First-principles data

Compound & Space group & Case & Method & Atomic volume [Å3/atom] & measured \\
\hline
AlB2-type ScB2 & P6/mmm & - & PBEsol & 9.9 & volume = 10.08 Å³/atom (diffraction) \\
zinc-blende GaP & F-43m & - & vdW-DF2 & 22.7 & volume = 20.24 Å³/atom (diffraction) \\
CaAl2Si2-type As2BaMg2 & - & - & PBEsol & 26.5 & - \\
trigonal ordered AlP0.5As0.5 & P3m1 & (0001) biaxial strain, ε = +2.4% & PBE & 23.0 & - \\
B2 YIr & Pm-3m & - & PET-OMAD-S (machine-learned potential) & 19.4 & volume = 19.65 Å³/atom (diffraction) \\
trigonal barium magnesium antimonide (BaMg2Sb2) & P-3m1 & at 3 gigapascals & PET-OMat-S (machine-learned potential) & 30.8 & BaMg2Sb2 (P-3m1) at ambient pressure: volume = 31.92 Å³/atom (diffraction) \\
hexagonal cadmium sulfide (CdS) & P6_3/mmc & - & PBE & 21.0 & CdS (F-43m): volume = 24.81 Å³/atom (diffraction) \\
tetragonal ordered Cs0.5K0.5HF2 & I422 & - & PBEsol & 16.0 & - \\
cubic lithium iodide (LiI) & Fm-3m & (001) biaxial strain, ε = +1.5% & PBEsol & 26.3 & unstrained LiI (Fm-3m): volume = 27.00 Å³/atom (diffraction) \\
α-cristobalite GeO2 & P4_12_12 & - & PET-OMAD-S (machine-learned potential) & 14.8 & GeO2 (P42/mnm): volume = 9.21 Å³/atom (diffraction) \\
Cu2O & Pn-3m & - & PET-OMat-S+D3(BJ) (machine-learned potential) & 12.7 & volume = 12.97 Å³/atom (diffraction) \\
AlBN2 & P3m1 & +1.2% biaxial strain in the (10-10) plane & AM05 & 8.4 & - \\
wurtzite ZnTe & P63mc & - & LDA & 26.6 & volume = 27.59 Å³/atom (diffraction) \\
CsKBr2 & P4/mmm & - & PBEsol & 42.0 & - \\
tetragonal strontium zinc nitride (Sr2ZnN2) & I4/mmm & at 20 gigapascals & PET-OMat-S (machine-learned potential) & 15.9 & Sr2ZnN2 (I4/mmm) at ambient pressure: volume = 19.24 Å³/atom (diffraction) \\
NaLi2Sb & Fm-3m & - & PET-OMAD-S (machine-learned potential) & 19.4 & - \\
B2 RuZr & Pm-3m & - & PBE & 17.4 & volume = 17.16 Å³/atom (diffraction) \\
tetragonal indium aluminum antimonide (In2AlSb3) & I-4m2 & - & PBEsol & 32.7 & - \\
bcc Zr & - & - & MEAM (force field) & 22.9 & volume = 23.72 Å³/atom (diffraction) \\
8H-CSi & - & initial space group P63mc, form 1 & PBEsol & 10.3 & volume = 10.34 Å³/atom (8-layer polytype, diffraction) \\
α-Ga & - & uniaxial strain ∥ [100]: -1% & PBEsol & 19.0 & unstrained Ga (Cmce): volume = 19.47 Å³/atom (diffraction) \\
wurtzite AlN & P63mc & +3% uniaxial strain along [1-100] & PET-MAD-S 1.6 (machine-learned potential) & 10.6 & unstrained AlN (P63mc): volume = 10.43 Å³/atom (diffraction) \\
rock-salt CsH & - & - & PBEsol & 30.7 & volume = 32.40 Å³/atom (diffraction) \\
CuAu-type In0.5Ga0.5P & - & (001) biaxial strain, ε = +1.5% & PBEsol & 22.9 & - \\
MgAg2Al & Fm-3m & - & LDA & 16.0 & - \\
trigonal Al2AsGaP2 & P3m1 & - & PBEsol & 21.1 & - \\
YAg2In & Fm-3m & - & PBEsol & 20.3 & volume = 20.66 Å³/atom (diffraction) \\
δ-HfN & - & at 3 gigapascals & LDA & 11.0 & HfN (Fm-3m) at ambient pressure: volume = 11.53 Å³/atom (diffraction) \\
hexagonal intermetallic YGa2 & P6/mmm & (0001) biaxial strain, ε = +1.2% & PET-OMAD-S (machine-learned potential) & 20.4 & unstrained YGa2 (P6/mmm): volume = 21.10 Å³/atom (diffraction) \\
alpha-Sn & - & at 4 gigapascals & PET-OMAD-S (machine-learned potential) & 32.1 & Sn (Fd-3m) at ambient pressure: volume = 34.19 Å³/atom (diffraction) \\
hexagonal intermetallic IrPt & P-6m2 & - & PBEsol & 14.6 & - \\
PbTiSe3 & P4mm & - & r2SCAN & 28.5 & - \\